TiIr2O6 (Pbcn) by r2SCAN => crystallographic density Dx 9.28 g/cm^3, E_compound − E_competing phases 103 meV atom⁻¹, cohesive energy per atom 5.64 eV/atom
In5AsP4 (R3m) by r2SCAN+rVV10 => net spin moment 0.00 μ_B/atom
GeSe (P21/m) by HSE06 => calculated E_gap 0.42 eV [expt.: GeSe (orthorhombic, Pnma): band gap 1.16 eV]
Cu3Mg2GaO8 (P4332) by r2SCAN => crystallographic density Dx 5.06 g/cm^3, E_compound − E_competing phases 23 meV atom⁻¹, cohesive energy per atom 4.45 eV/atom
Mn2IrPd2 (Cmmm) by r2SCAN => incompressibility 171 GPa
Ru3Ge7 (Im-3m) by r2SCAN => modulus of elasticity in shear 31 GPa, E-modulus 86 GPa
Ti2RuO5 (Pmn21) by r2SCAN+U => formation energy per atom -2.65 eV/atom
Mn4SiB2(0 1 0) surface (Cmmm) by r2SCAN => E_vac − EF 4.64 eV
Hf6MnBi2 (P-62m) by r2SCAN => energy lowering from the most stable collinear to a spiral spin structure 0.0 meV per magnetic atom, spin-spiral twist rate q 0 ° per nm, spin-spiral turn angle between the closest neighbors that turn, measured from collinear alignment 0.00 °
ZrWN2(1 1 1) surface (P21/m) by r2SCAN => surface energy 1.36 J/m^2
Mg2HgO3 (R-3m) by r2SCAN => net spin moment 0.00 μ_B/atom
YCuS2 (Pmmn) by the learned potential PET-MAD, at its own relaxed structure and not DFT's => MLIP-relaxed volume 19.25 Å3/atom, formation energy ΔEf with structures relaxed and evaluated by a machine-learned interatomic potential -1.583 eV/atom, MLIP energy above competing phases (MLIP-relaxed structures) 31 meV atom⁻¹ [expt.: YCuS2 (Pnma): volume 21.06 Å³/atom (diffraction)]